First-principles data

SevenNet-0 (machine-learned potential) gives Mn₂MgS₄ (Fd3̄m) a formation energy per atom of -0.76 eV per atom.

LAK predicts that AlGaIn₂N₄ (Cm) has an atomic volume of 13.5 Å3/atom.

PET-MAD-S 1.6 (machine-learned potential) gives InAgSe₂ (R3m) an atomic volume of 28.2 Å3/atom. Experiment gives InAgSe2 (I-42d) a volume of 27.00 Å³/atom (diffraction).

r2SCAN predicts that Ga₄CdZnSe₈ (C2) has a mean distance between the gallium site and the 4 closest atoms of 2.424 angstrom.

PBEsol gives TaYO₄ (P4̄m2) a softest optical mode frequency at q = 0 (negative if unstable) of -163.2 1/cm.

r2SCAN+rVV10 predicts that VTa₅C₆ (Pmmm) (remark: doubtful: it includes the strain energy of another functional's geometry) has a formation energy per atom of -0.69 eV per atom.

GW (G0W0 from PBE) predicts that ZrSnS3Se (P3m1) (-2.4% biaxial strain in the (0001) plane) has a theoretical minimum direct band gap of 1.896 eV.

PBEsol predicts that TiGeSiO₆ (P2) (-3% uniaxial strain along [010]) has a strain energy per atom of 2.798 meV/atom and a σ_uniaxial (tensile > 0) of -1.678 GPa.

r2SCAN predicts that CaCdMg₂Se₄ (Cm) (on the lattice of Mg2CdCaS4) has an average nearest-neighbor distance of 2.581 angstrom and a mean distance between the selenium site and the 4 closest atoms of 2.690 angstrom.

PBEsol gives MnSe (R-3m) an atomic volume of 18.6 Å3/atom. Experiment gives MnSe (P63mc) a volume of 24.70 Å³/atom (diffraction).

r2SCAN+D3(BJ) predicts that an ultrathin sheet of Pt₂TiSe₃S₃ (remark: doubtful) has an E_vac − E_CBM of 5.51 eV.

PBEsol gives AlScLa₂O₆ (I4/m) (-1% uniaxial strain along [100]) an atomic volume of 11.8 Å3/atom.